First-principles data

compound & space group & system & theory & result & experiment \\
\hline
Hg$_{3}$Te$_{2}$Cl$_{2}$ & I2$_{1}$3 & - & r2SCAN+D3(BJ) & minimum optical phonon frequency ω$_{min}$ at the Γ point (imaginary modes negative) 11.17 cm⁻¹; orientationally averaged electronic relative permittivity ε$_{r}$,∞ 6.704; long-wavelength refractive index n$_{∞}$ averaged over polarisation directions 2.589; refractive index difference n$_{e}$ − n$_{o}$ 0.000 & refractive index 2.68 (at 700 nm, measured dispersion) \\
Hf3Zr & Cmmm & - & DFT-r2SCAN & D(E) averaged from about 0.2 eV below to about 0.2 eV above E$_{F}$ 1.387 states/eV per atom; average band velocity magnitude at E$_{F}$ 4.299 10⁵ m/s; Drude ħω_p (rms average over x, y and z) 5.877 eV; mean ρ$_{0}$ × λ over crystal directions 7.026 10⁻¹⁶ Ω m² & - \\
ordered SnS$_{1.5}$Te$_{0.5}$ & P$\bar{3}$m1 & +1% isotropic strain within the (0001) plane & SevenNet-0+D3(BJ) (machine-learned potential) & mean atomic volume 24 Å³/atom & - \\
HfV2SiC4 & P3m1 & - & DFT-PBEsol & compression modulus 192 GPa & - \\